Calculated properties

Task: estimate the GGA-PBEsol result for FeSe₂ [Pnnm] (on the lattice of FeTe2) (remark: doubtful).
Answer: density of states N(E) averaged over approximately E_F ± 0.2 eV 1.200 states/eV per atom

Q: What does LDA give for AgZn [Fd3̄m] (on the lattice of LiZn)?
A: The density of states N(E) averaged over approximately E_F ± 0.2 eV is 0.220 states/eV per atom and the Fermi-surface average of v_F is 14.88 10⁵ m/s.

Task: estimate the GGA-PBEsol result for hexagonal La₂O₃ [P3̄m1].
Answer: bulk modulus B 124 GPa
Experiment gives La2O3 (P-3m1) a bulk modulus of 113 GPa (A-type hexagonal).

Task: estimate the GGA-PBE result for Pd [Fm-3m] (remark: doubtful).
Answer: density of states N(E) averaged over approximately E_F ± 0.4 eV 1.676 states/eV per atom

Task: estimate the WC result for D022 TiAl₃ (at 6 GPa).
Answer: calculated bandgap 0.00 eV
In experiments on TiAl3 (phase not stated) at ambient pressure, the band gap is 0 eV (metallic, no gap).

Task: estimate the PET-OMAD-S (machine-learned potential) result for Ir₃Cu [P6̄m2].
Answer: bulk modulus B 305 GPa

Task: estimate the GGA-PBEsol result for Ti [P6/mmm] (-1% biaxial strain in the (0001) plane).
Answer: density of states N(E) averaged over approximately E_F ± 0.2 eV 0.952 states/eV per atom, Fermi-surface average of v_F 2.481 10⁵ m/s, direction-averaged Drude plasma frequency 3.535 eV, unscreened plasma energy in the basal plane 3.546 eV, c-axis Drude plasma frequency 3.512 eV and (ρλ)_avg over directions 12.54 10⁻¹⁶ Ω m²
As measured, unstrained Ti (P63/mmc) has a plasma energy of 2.52 eV (Drude fit by eye to infrared optical constants).

Task: estimate the PET-OMAD-S (machine-learned potential) result for KLaTe₂ [R3̄m].
Answer: elastic modulus C44 15.27 GPa, isotropic Poisson ratio (VRH) 0.314, v_L (polycrystal) 2.874 km s⁻¹, transverse elastic wave velocity in the polycrystal 1.498 km s⁻¹ and θ_D^el 148.8 K